First-principles data

With DFT (r2SCAN), we obtain for rutile germanium oxide (space group P4_2/mnm) (uniaxial strain ε = -2% along [001]) a V/N of 9.3 Å³/atom. In the lab, unstrained GeO2 (P42/mnm) shows a volume of 9.20 Å³/atom (diffraction). Calculations on Ga2AsSb (space group R-3m) with DFT (LDA) yield a V/N of 20.3 Å³/atom. Calculations on silicon(IV) selenide (space group Ibam) with r²SCAN+D3(BJ) (remark: doubtful: it relaxed to a cell whose proportions differ from the given one's by over 8%) yield a V/N of 28.0 Å³/atom. Measurements on SiSe2 (Ibam) find a volume of 28.28 Å³/atom (diffraction). With r²SCAN+rVV10, we obtain for Fe2Ga2S5 (space group P-3m1) (remark: not the ground state) a V/N of 19.0 Å³/atom. With rSCAN, we obtain for magnesium boronitride (space group P4/mmm) (uniaxial strain ε = +2.4% along [110]) a V/N of 10.7 Å³/atom. Experimentally, unstrained Mg3BN3 (P63/mmc) has a volume of 12.46 Å³/atom (diffraction). With DFT (r2SCAN), we obtain for IrN2 (space group P21/c) (-2.4% biaxial strain in the (010) plane) a V/N of 8.8 Å³/atom. Calculations on Pb3GeO4 (space group I4mm) with MACE-MPA-0 (machine-learned potential) yield a V/N of 20.7 Å³/atom. Calculations on Ti2VSi3 (space group Amm2) (at 8 GPa) with r²SCAN+D3(BJ)-ATM yield a V/N of 13.1 Å³/atom. With rVV10, we obtain for InCl2Br (space group Cm) a V/N of 28.7 Å³/atom. With DFT-PBEsol, we obtain for AuInTe2 (space group P1) a V/N of 29.7 Å³/atom. Calculations on Sr4BaO5 (space group I4/mmm) with MACE-MPA-0 (machine-learned potential) yield a V/N of 18.5 Å³/atom. Calculations on Y2ScAlN4 (space group Pmmm) with DFT (r2SCAN) yield a V/N of 12.6 Å³/atom. Calculations on Ga4P2AsSb (space group P3m1) with DFT-PBEsol yield a V/N of 22.7 Å³/atom. Calculations on CsRbAl2S4 (space group C2) (-3% uniaxial strain along [010]) with MACE-MPA-0 (machine-learned potential) yield a V/N of 30.5 Å³/atom. Calculations on Cu3Ag (space group I4/mmm) with hybrid DFT (HSE06) yield a V/N of 13.5 Å³/atom. With MACE-MPA-0 (machine-learned potential), we obtain for ZrInSeS (space group R3m) a V/N of 24.5 Å³/atom. With DFT-PBEsol, we obtain for 3R-copper(I) aluminate (biaxial ε∥ = +1%, (10-10) plane) a V/N of 10.1 Å³/atom. As measured, unstrained CuAlO2 (R-3m) has a volume of 10.04 Å³/atom (diffraction). Calculations on Hg2CdZnO4 (space group I-42m) with DFT (r2SCAN) yield a V/N of 15.7 Å³/atom. With DFT (r2SCAN), we obtain for Ta2CoAl3 (space group R-3m) (at 5 GPa) a V/N of 14.2 Å³/atom. With hybrid DFT (HSE06), we obtain for MgZn4S3Se2 (space group R3m) (uniaxial strain ε = +1.2% along [1-100]) a V/N of 21.9 Å³/atom. Calculations on NbMoSSe3 (space group P3m1) with rev-vdW-DF2 yield a V/N of 20.6 Å³/atom. Calculations on In5Ga2P5As2 (space group R3m) (biaxial ε∥ = -0.75%, (0001) plane) with hybrid DFT (HSE06) yield a V/N of 24.6 Å³/atom. Calculations on Pd6Cu2AuZn3 (space group Cmmm) with MACE-MPA-0 (machine-learned potential) yield a V/N of 14.7 Å³/atom. Calculations on NbRuSb half-Heusler (biaxial ε∥ = -2.4%, (001) plane) with DFT (r2SCAN) yield a V/N of 19.0 Å³/atom. With DFT (r2SCAN), we obtain for HfNbTi2N4 (space group Cmmm) a V/N of 10.4 Å³/atom. Calculations on LuHfGe4 (space group Pm) with SCAN+rVV10 (remark: doubtful: the cell isn't fully relaxed) yield a V/N of 18.1 Å³/atom. With BLYP, we obtain for wolframite-type magnesium molybdate (space group P2/c) (under an applied pressure of 4 GPa) a V/N of 11.3 Å³/atom. Measurements on MgMoO4 (C2/m) at ambient pressure find a volume of 13.23 Å³/atom (293 K, diffraction). With HISS, we obtain for tungstic oxide (space group Pbcm) a V/N of 13.6 Å³/atom. Experimentally, WO3 (P21/c) has a volume of 13.24 Å³/atom (diffraction). Calculations on Cu2HgSiSe4 (space group I-42m) (biaxial ε∥ = -4.5%, (001) plane) with PET-OMAD-S (machine-learned potential) yield a V/N of 21.3 Å³/atom. With DFT-PBEsol, we obtain for CaY2O4 (space group Fd-3m) a V/N of 15.5 Å³/atom. With optB88-vdW, we obtain for HfPdZnSi2 (space group I-4m2) a V/N of 15.6 Å³/atom. Calculations on AuCd2InSe4 (space group Cm) with PET-OMat-S (machine-learned potential) yield a V/N of 29.4 Å³/atom.